## ZnBi2Te4, nanosheet, in-plane εxx = εyy = +3.6%
PET-OMat-S (machine-learned potential) results
energy relative to the unstrained cell: 17.48 meV/atom
mean in-plane stress, positive in tension: 3.098 N/m

## cubic ordered Al0.25In0.75P (P-43m, #215)
r2SCAN meta-GGA results
lowest optical phonon at the zone centre (negative if imaginary): 70.09 cm⁻¹

## tetragonal Sr2TiNbO6 (P4/mmm, #123)
r2SCAN meta-GGA results
density of states within about 0.2 eV of the Fermi level: 0.203 states/eV per atom

## rhombohedral InGaPAs (R3m, #160)
DFT (PBEsol) results
volume: 24.1 Å³/atom

## orthorhombic Cd3Ga8 (Immm, #71)
r2SCAN meta-GGA results
density of states within about 0.4 eV of the Fermi level: 0.338 states/eV per atom

## monoclinic PbSiCl6 (C2, #5), uniaxial strain ∥ [100]: -1.2%
MACE-MPA-0+D3(BJ) (machine-learned potential) results
volume: 29.0 Å³/atom

## Al6N5As (Cm)
r2SCAN meta-GGA results
mean distance from the As site to its 4 nearest neighbours: 2.306 Å

## Pb2SnI6 (P-3m1)
DFT-LDA results
volume: 37.6 Å³/atom

## tetragonal CsRbCu2Hf2N4 (I-42m, #121), (001) plane strained biaxially by +0.5%
DFT (PBE) results
remark: doubtful: the gap is so narrow that the bands may be inverted
hole mass (harmonic mean over directions): 1.528 m_e

## Ti2S3Se, sheet, +2% uniaxial strain along a shortest lattice vector
DFT-LDA results
electron affinity: 6.11 eV

## monoclinic InGa2AlO6 (Cm, #8)
r2SCAN+D3(BJ) results
calculated band gap: 2.75 eV

## beta-Ge3N4 (P6_3/m, #176), (0001) plane strained biaxially by -1.5%
HSE06 hybrid DFT results
calculated smallest direct gap: 3.541 eV

## CeRu2Si2 (I4/mmm)
RPBE results
remark: doubtful
density of states within about 0.2 eV of the Fermi level: 1.127 states/eV per atom

## monoclinic HfZrCN (P2/m, #10), uniaxial strain ∥ [001]: -1%
MS2 results
density of states within about 0.2 eV of the Fermi level: 0.241 states/eV per atom

## tetragonal ordered Ga0.5Al0.5As (P-4m2, #115), keeping the GaAlP2 lattice
DFT-LDA results
lowest optical phonon at the zone centre (negative if imaginary): 56.81 cm⁻¹

## monoclinic Sn7ZnO8 (Cm, #8)
rev-vdW-DF2 results
volume: 17.1 Å³/atom

## bcc Cr
PW91 results
remark: doubtful
density of states within about 0.2 eV of the Fermi level: 0.714 states/eV per atom
mean Fermi velocity: 5.209 10⁵ m/s

## orthorhombic Lu3TaO7 (C222_1, #20)
r2SCAN+rVV10 results
hole mass (harmonic mean over directions): 1.771 m_e

## K2Se3 (Cmc21)
CHGNet 0.3.0 (machine-learned potential) results
remark: doubtful: it relaxed to a cell whose proportions differ from the given one's by over 8%; without LO-TO splitting
highest zone-center phonon frequency: 180 cm-1

## rock-salt RbBr, (110) plane strained biaxially by -1.5%
MACE-MPA-0+D3(BJ) (machine-learned potential) results
energy relative to the unstrained cell: 1.188 meV/atom
mean in-plane stress, positive in tension: -0.319 GPa

## hexagonal LiIn7 (P-6m2, #187)
r2SCAN meta-GGA results
remark: doubtful: it includes the strain energy of another functional's geometry
formation energy: -0.04 eV/atom

## cubic ordered In0.5Al0.5P (F-43m, #216)
GFN1-xTB (tight binding) results
volume: 23.8 Å³/atom

## tetragonal RuCoPd2Si8 (P4mm, #99), (001) plane strained biaxially by -1.5%
DFT (PBEsol) results
lattice constant a: 3.789 Å
lattice constant c: 12.14 Å
density: 5.694 g/cm³
mean distance to the nearest neighbour: 2.385 Å
shortest distance from Si to its first shell of neighbours: 2.275 Å
longest distance from Si to its first shell of neighbours: 3.026 Å

## rhombohedral Co2PdNi4 (R-3m, #166), (0001) plane strained biaxially by +2.4%
DFT (PBE) results
remark: doubtful
net magnetic moment: 0.92 μB/atom

## monoclinic TiPtS2Se2 (P2/m, #10)
r2SCAN+D3(BJ)+SOC results
remark: doubtful: it includes the strain energy of another functional's geometry
formation energy: -0.88 eV/atom

## monoclinic Zr4Nb2CN5 (Pm, #6), (100) plane strained biaxially by +2%
DFT (PBE) results
calculated band gap: 0.00 eV

## Ta5Ge3 (I4/mcm), +0.5% biaxial strain in the (001) plane
PET-OMAD-S (machine-learned potential) results
energy relative to the unstrained cell: 0.852 meV/atom
mean in-plane stress, positive in tension: 1.666 GPa

## trigonal PdCuCoSn (P3m1, #156)
DFT-LDA results
volume: 15.3 Å³/atom

## HfS2, nanosheet
DFT (PBE) results
mean in-plane Young's modulus of the sheet: 78.31 N/m

## monoclinic LuTaO4 (P2/c, #13)
DFT (PBE) results
volume: 12.7 Å³/atom
expt.: volume = 11.92 Å³/atom (diffraction)

## tetragonal Sr2TiSnO6 (P4/mmm, #123), P4/mmm chemical order, 33% hetero-pairs
r2SCAN meta-GGA results
remark: doubtful: it includes the strain energy of another functional's geometry
energy relative to the Fm-3m order: 8.956 meV/atom

## alpha-SnSe (Pnma, #62)
rev-vdW-DF2 results
lattice constant a: 11.71 Å
lattice constant b: 4.208 Å
lattice constant c: 4.439 Å
density: 6.000 g/cm³
mean distance to the nearest neighbour: 2.777 Å
shortest distance from Sn to another atom: 2.777 Å
expt.: a = 11.516, b = 4.151, c = 4.446 Å (295 K, powder XRD, on the paper's own axes), density = 6.18 g/cm³ (theoretical (fully dense) density)